Q: What does DFT (PBE) give for CdZnO2 in P4/mmm (on the lattice of MgZnO2)?
A: The frequency of the lowest Γ-point optical mode (negative values denote imaginary frequencies) is 88.51 cm-1.

Task: estimate the DFT-LDA result for CsTlCl3 in Fm-3m (+2% uniaxial strain along [110]).
Answer: energy relative to the unstrained structure 0.512 meV/atom and σ (uniaxial, tension positive) 0.255 GPa

Q: What does GFN1-xTB (tight binding) give for Mo2S3Se in P21/m (+1% uniaxial strain along [010]) (remark: doubtful: it relaxed to a cell whose proportions differ from the given one's by over 8%)?
A: The average electron effective mass is 0.84 m0.

Task: estimate the DFT (PBE) result for SnTiCs$_{4}$I$_{12}$ in #166.
Answer: ρ$_{calc}$ 4.330 g/cc, average nearest-neighbor distance ⟨d$_{NN}$⟩ 3.147 Å, lattice parameter a 8.458 Å, c lattice constant 41.24 Å and ⟨d⟩ from the Ti site to its 6 NNs 2.779 Å

Q: What does r2SCAN+rVV10 give for CrSb in #194 (fixed TiSb cell)?
A: The net spin moment is 1.6 Bohr magnetons per atom.

Task: estimate the DFT (PBEsol) result for ThCr2Si2-type Rh$_{2}$BaAs$_{2}$ in #139 (+2% [100] uniaxial strain, lateral dimensions fixed).
Answer: electronic DOS in a window of about ±0.2 eV centered on the Fermi energy 0.711 states/eV per atom, energy relative to the unstrained structure 3.875 meV/atom and σ (uniaxial, tension positive) 2.958 GPa

Task: estimate the HSE06 hybrid DFT result for Sc$_{2}$Ge$_{2}$Te$_{5}$ in #164 (+2.4% (0001) biaxial strain).
Answer: calculated E$_{g}$^dir 1.020 eV

Task: estimate the DFT-LDA result for WSnO$_{5}$ in #38.
Answer: enthalpy of formation -2.1 eV per atom

Task: estimate the DFT (PBEsol) result for TaNb3N4 in R-3m (at 5 GPa).
Answer: calculated band gap 0.0 eV

Q: What does DFT (PBE) give for L10 PdMn in #123?
A: The lattice parameter a is 2.842 Å, the c lattice constant is 3.658 Å, the ρ$_{calc}$ is 9.072 g/cc and the average nearest-neighbor distance ⟨d$_{NN}$⟩ is 2.717 Å.
In the lab, PdMn (P4/mmm) shows a = 2.877, c = 3.585 Å (diffraction).

Task: estimate the LDA (VWN) result for ZrSnSr$_{2}$O$_{6}$ in #225.
Answer: calculated E$_{g}$^dir 4.083 eV

Q: What does PET-MAD-S 1.6 (machine-learned potential) give for TaNbCo6 in P-6m2?
A: The atomic volume is 12 Å³/atom.